{"formula": "V7Pt", "sg": "I4/mmm", "xc": "DFT-PBEsol", "volume per atom [Å³/atom]": 13.1}
{"formula": "Mg3La3Pt2Pd", "sg": "P-62m", "xc": "DFT-PBEsol", "volume per atom [Å³/atom]": 22.8}
{"formula": "MgCd2Te3", "sg": "Cc", "xc": "DFT-r2SCAN", "volume per atom [Å³/atom]": 34.7}
{"formula": "ScRu2", "sg": "Fd-3m", "xc": "MACE-MPA-0 (machine-learned potential)", "volume per atom [Å³/atom]": 16.6}
{"formula": "LaAuO2", "sg": "Pnnm", "case": "(010) plane strained biaxially by +1.5%", "xc": "optB88-vdW", "volume per atom [Å³/atom]": 17.5}
{"formula": "Hf2Ti2Cr3N7", "sg": "R3m", "case": "at 3 GPa", "xc": "MACE-MPA-0 (machine-learned potential)", "volume per atom [Å³/atom]": 9.5}
{"formula": "Sn2MnTe4", "sg": "C2/m", "case": "parallel (FM) spin order", "xc": "optB86b-vdW", "volume per atom [Å³/atom]": 29.9}
{"formula": "Fe4CoNi2", "sg": "Fmm2", "case": "(001) plane strained biaxially by +2%", "xc": "DFT-PBEsol", "volume per atom [Å³/atom]": 11.1}
{"formula": "C18H8N4O2", "sg": "C2/m", "case": "uniaxial strain ε = -2% along [100]", "xc": "r2SCAN+D3(BJ)-ATM", "volume per atom [Å³/atom]": 9.6, "experimental value": "unstrained C18H8N4O2 (C2/m): volume = 10.04 Å³/atom (296 K, diffraction)"}
{"formula": "Ru2Co2Ag", "sg": "I4mm", "xc": "PET-OMat-S (machine-learned potential)", "volume per atom [Å³/atom]": 13.3}
{"formula": "BaCdH4F8", "sg": "F222", "xc": "SevenNet-0+D3(BJ) (machine-learned potential)", "volume per atom [Å³/atom]": 12.6}
{"formula": "Rb2CuPo2", "sg": "Ibam", "xc": "DFT-PBEsol", "volume per atom [Å³/atom]": 38.7}